When nickel hydride (110) (space group Fm-3m, #225) (film thickness 15.8 Å) is calculated with revPBE (remark: doubtful), the density of states N(E) averaged over approximately EF ± 0.2 eV is 0.549 states/eV per atom.
We ran GGA-PBEsol on RhCuAl4 (100) (space group I422, #97) (film thickness 6.0 Å) and found that its density of states N(E) averaged over approximately EF ± 0.2 eV is 0.634 states/eV per atom.
When TiNiGe2 (100) (space group Pmn21, #31) (film thickness 9.8 Å) is calculated with DFT-LDA, the density of states N(E) averaged over approximately EF ± 0.2 eV is 0.584 states/eV per atom.
We ran GGA-PBE on alpha-rubidium tetrafluoroaluminate (100) (space group P4/mbm, #127) (film thickness 10.4 Å) and found that its E_vac − E_CBM is 1.41 eV.
We ran GGA-PBEsol on RuIr (space group R-3m, #166) and found that its density of states N(E) averaged over approximately EF ± 0.2 eV is 0.890 states/eV per atom and its average Fermi velocity is 7.059 10⁵ m/s.
When the point defect Al_Hg in Cd2HgS2Se (space group P3m1, #156) (1 out of 4) is calculated with r²SCAN (remark: doubtful), the substitutional energy is -1.31 eV.
We ran GGA-PBEsol on ordered Ga0.6Al0.4P (space group R3m, #160) and found that its volume is 20.2 Å3/atom.
When In2GaP2As (010) (space group Imm2, #44) (film thickness 18.3 Å) is calculated with GGA-PBE, the E_vac − E_CBM is 4.00 eV.
Experimentally, bulk Bi2Te2S (R-3m) has a band gap of 0.22 eV (polycrystal, from the Seebeck coefficient against temperature). We ran optB88-vdW on an isolated sheet of tetradymite (Bi2Te2S) (layer count 2) and found that its theoretical E_gap is 0.68 eV.
When CoNiAl2 (space group P4/mmm, #123) is calculated with r²SCAN, the density of states N(E) averaged over approximately EF ± 0.4 eV is 0.516 states/eV per atom.
We ran PBE0@PBE on an isolated sheet of ordered Sn0.5Ge0.5Se0.75Te0.25 (space group Pm, #6) (thickness 1 layer) (remark: doubtful) and found that its E_vac − E_CBM is 3.10 eV.
We ran GGA-PBEsol on titanium nitride (110) (film thickness 8.9 Å) and found that its density of states N(E) averaged over approximately EF ± 0.2 eV is 0.387 states/eV per atom.
We ran DFT-LDA on gallium selenide (10-10) (space group P63/mmc, #194) (film thickness 16.3 Å) (remark: doubtful: it includes the strain energy of another functional's geometry) and found that its E_surf is 0.48 J/m2.
We ran GGA-PBE on monoclinic gallium(III) sulfide (010) (space group Cc, #9) (film thickness 13.1 Å) and found that its VBM depth below vacuum is 6.17 eV.
We ran BLYP on Li2BiNbO6 (11-20) (space group R-3, #148) (film thickness 7.9 Å) and found that its VBM depth below vacuum is 6.82 eV.
When a neutral Sb-on-V antisite in SbVC2 (space group R3m) (28-atom cell, from the pure elements) is calculated with GGA-PBE, the defect formation enthalpy ΔHf is 1.92 eV.
When the point defect Ge_Al in a sheet of aluminum nitride (1 out of 16) is calculated with DFT-LDA (remark: doubtful: the k-mesh, or the interpolation on it, may be too coarse), the work function φ is 2.69 eV.
We ran SCAN on the (110) surface of SnSi2 (space group I4/mmm) (7.1 Å film) (remark: doubtful: the k-mesh, or the interpolation on it, may be too coarse) and found that its density of states N(E) averaged over approximately EF ± 0.2 eV is 0.398 states/eV per atom.
In experiments on MoN (phase not stated), the work function is 5.33 eV (capacitor top electrode material). We ran GGA-PBEsol on δ2-molybdenum mononitride (10-10) (film thickness 5.0 Å) and found that its work function φ is 5.08 eV.
We ran PBE+D3(BJ) on a sheet of InAlS3 (space group Cm) (3 layers) and found that its energy of cleavage is 0.32 J/m2.
When the point defect Se_Sb (next to 2 Ga and 2 In) in ordered In0.5Ga0.5Sb (space group P1, #1) (1 out of 18) is calculated with PET-OMat-S+D3(BJ) (machine-learned potential), the substitutional energy is -0.51 eV.
We ran GGA-PBEsol on Cu3Au-type TiZn3 (111) (film thickness 6.7 Å) and found that its work function φ is 4.02 eV.
We ran PW91 on the (100) surface of Sr2HfZrO6 (space group I4/m) (8.6 Å film) and found that its E_vac − E_CBM is 1.74 eV.
We ran GGA-PBE on SrCu2Sb2 (100) (space group P4/nmm, #129) (film thickness 9.2 Å) and found that its work function φ is 4.02 eV.
When ordered NiGe0.5Si0.5 (space group P21/m, #11) is calculated with GGA-PBE, the density of states N(E) averaged over approximately EF ± 0.2 eV is 0.292 states/eV per atom.
We ran PET-OMat-S (machine-learned potential) on the point defect Hg_Al (site 1 of 2) in rhombohedral aluminum carbide (1 out of 16) and found that its substitutional energy is 5.30 eV.
When Pb3Si3N8 (space group C2, #5) is calculated with DFT-LDA, the density of states N(E) averaged over approximately EF ± 0.4 eV is 0.051 states/eV per atom.
As measured, Cu (Fm-3m) has a mean surface energy of 1.725 J/m² (crystal-vapour). We ran GGA-PBEsol on copper (111) (film thickness 8.4 Å) and found that its E_surf is 2.03 J/m2.
When PbFBr (P4/nmm) is measured, a = 4.18, c = 7.59 Å. When PbFBr (space group P4/nmm, #129) is calculated with rev-vdW-DF2, the lattice parameter a is 4.188 Å, the length of lattice vector c is 7.621 Å, the crystallographic density Dx is 7.603 g/cm³, the average nearest-neighbor distance ⟨dNN⟩ is 2.773 Å and the mean layer spacing is 7.621 Å.
When platinum is calculated with vdW-DF-cx (remark: doubtful), the density of states N(E) averaged over approximately EF ± 0.4 eV is 1.480 states/eV per atom.
We ran GFN1-xTB (tight binding) on CuAu-ordered GaAlAs2 (space group P-4m2) and found that its GH is 29.07 GPa, its VRH Young's modulus is 75.38 GPa, its ν_VRH is 0.296, its vL (polycrystal) is 4.732 km/s, its aggregate shear-wave velocity VS is 2.545 km/s and its Debye temperature (elastic) is 298.3 K.
When orthorhombic tungsten diphosphide (010) (film thickness 5.6 Å) is calculated with GGA-PBE, the average nearest-neighbor distance ⟨dNN⟩ is 2.319 Å, the extent of the slab's atomic coordinates along the surface normal is 4.610 Å and the shortest interatomic distance d_min is 2.240 Å.